First-principles data

formula	space group	case	measured	theory	remark	result
ScAl3N4	Cm	on the lattice of GaAl3N4	-	HSE03	-	calculated min. direct gap 5.249 eV
Sr2MoCrO6	P4/mmm, No. 123	-	-	DFT (r2SCAN)	not the ground state; doubtful	net magnetization 0.20 μB per atom
SnSiO4	C222_1, No. 20	-	-	MACE-MPA-0 (machine-learned potential)	-	shear modulus (VRH average) 19.84 GPa; Hill-averaged Young's modulus 44.30 GPa
TiMo2ReS8	P3m1, No. 156	-	-	DFT (r2SCAN)	-	largest single-site spin moment (m_max) 0.520 μB
LaYAl2O6	R32, No. 155	-3% biaxial strain in the (10-10) plane	-	hybrid DFT (HSE06)	doubtful: the cells may differ in a second way, such as a distortion that only some of them made, so their differences needn't come from the stated change	calculated min. direct gap 5.495 eV
SnGeSi2O8	C2, No. 5	-	-	DFT (PBEsol)	-	E_f -2.19 eV/atom
GaAl3N4	P3m1, No. 156	-	-	DFT (PBE)	-	length of lattice vector a 3.150 Å; c-axis length 10.16 Å; density ρ 3.931 g cm⁻³; mean nearest-neighbour distance 1.914 Å
W3MoSe8	P-6m2	at 8 GPa	-	PBE+D3(BJ)	-	length of lattice vector a 3.204 Å; c-axis length 24.18 Å; density ρ 9.884 g cm⁻³; mean nearest-neighbour distance 2.507 Å; shortest W nearest-neighbour distance 2.509 Å; longest W–neighbour distance in the first coordination sphere 2.510 Å
Mo4S3Se5	P3m1, No. 156	P3m1 order with 25% unlike pairs	-	HSE06@PBE	-	calculated min. direct gap 1.096 eV
CdPbO2	P4mm, No. 99	-	-	DFT (LDA)	doubtful	directionally averaged hole effective mass (harmonic mean) 0.819 mₑ
GaBNSb	P-6m2, No. 187	-	-	revPBE	-	density of states within about 0.2 eV of the Fermi energy 0.063 states/eV per atom
anatase-type zirconium dioxide	-	+1.5% biaxial strain in the (001) plane	unstrained ZrO2 (monoclinic, P21/c): smallest direct gap = 5.3 eV (electron energy loss spectroscopy)	HSE06@PBE	-	calculated min. direct gap 5.972 eV
Cd5Se2Te3	R3m, No. 160	+1.12% shear strain between [1-100] and [11-20]	-	PET-OMAD-S (machine-learned potential)	-	strain energy 0.171 meV per atom; shear stress τ 0.168 GPa
TiNbSiGe	Pmm2, No. 25	+2% biaxial strain in the (001) plane, other dimensions held	-	DFT (r2SCAN)	-	density of states within about 0.2 eV of the Fermi energy 0.513 states/eV per atom; strain energy 14.99 meV per atom; half-trace of the in-plane stress tensor (compression negative) 7.365 GPa
TaNb7C4N4	C2	-	-	MACE-MPA-0 (machine-learned potential)	-	minimum optical phonon frequency ω_min at the Γ point (imaginary modes negative) 117.1 1/cm
copper indium oxide	P4mm, No. 99	-	-	DFT (LDA)	-	density of states within about 0.2 eV of the Fermi energy 0.299 states/eV per atom; average electron speed at the Fermi level 5.588 10⁵ m/s
PbHg3Zn2S6	P3m1, No. 156	-	-	DFT (PBE)	-	volume per atom 25.8 Å³ per atom
4H-zinc sulphide	-	started as P63mc (form 1)	ZnS (phase not stated): bulk modulus = 76.9 GPa	SevenNet-l3i5+D3(BJ) (machine-learned potential)	-	bulk modulus 76 GPa
ZrWO5	I4mm, No. 107	-	-	DFT (LDA)	doubtful	directionally averaged hole effective mass (harmonic mean) 1.497 mₑ
double perovskite Ba2ZnMoO6	-	at 8 GPa	-	DFT (PBE)	-	orientationally averaged electronic relative permittivity εr,∞ 5.338; directionally averaged long-wavelength refractive index 2.310; refractive index difference ne − no 0.000
InTaCl8	P2, No. 3	+1.5% biaxial strain in the (010) plane	-	PBE+D3(BJ)	-	volume per atom 28.3 Å³ per atom
Y2ScAsN4	Pmm2, No. 25	-	-	HSEsol	-	calculated min. direct gap 0.704 eV
InPbO2	P4/mmm, No. 123	-	-	revPBE+D3(BJ)	-	volume per atom 16.5 Å³ per atom
LiPbTiH6	F-43m, No. 216	+2% biaxial strain in the (001) plane	-	DFT (r2SCAN)	-	net magnetization 0.09 μB per atom
Bi5SbSe4Te5	Cm, No. 8	-	-	SCAN	doubtful: it includes the strain energy of another functional's geometry	E_f -0.19 eV/atom
Hg3S2Se	P3m1	at 2 GPa	-	PET-OMAD-S (machine-learned potential)	-	minimum optical phonon frequency ω_min at the Γ point (imaginary modes negative) 15.37 1/cm
cubic double perovskite barium ferromolybdate	-	-0.75% uniaxial strain along [111]	unstrained Ba2FeMoO6 (Fm-3m): volume = 13.13 Å³/atom (diffraction)	DFT (PBEsol)	-	volume per atom 13.0 Å³ per atom
infinite-layer SrCuO2	P4/mmm, No. 123	-	SrCuO2 (Cmcm): optical gap = 1.42 eV (roughly, for light polarised along the Cu–O chains, at 300 K, by optical absorption and photoreflectance, on a single crystal)	r²SCAN+rVV10	-	calculated electronic band gap 0.00 eV
lutetium niobate	P-4m2, No. 115	at 4 GPa	-	PW91	-	directionally averaged hole effective mass (harmonic mean) 1.413 mₑ
GaAlAsSb	R3m	-2% biaxial strain in the (10-10) plane	-	DFT (PBEsol)	-	minimum optical phonon frequency ω_min at the Γ point (imaginary modes negative) 46.51 1/cm
TaWCN	P31m, No. 157	-	-	DFT (PBE)	-	density of states within about 0.4 eV of the Fermi energy 0.108 states/eV per atom
LaRu3Si2	P6/mmm, No. 191	+2.4% biaxial strain in the (0001) plane, other dimensions held	-	DFT (PBEsol)	-	mean nearest-neighbour distance 2.590 Å; shortest Si nearest-neighbour distance 2.445 Å; longest Si–neighbour distance in the first coordination sphere 2.445 Å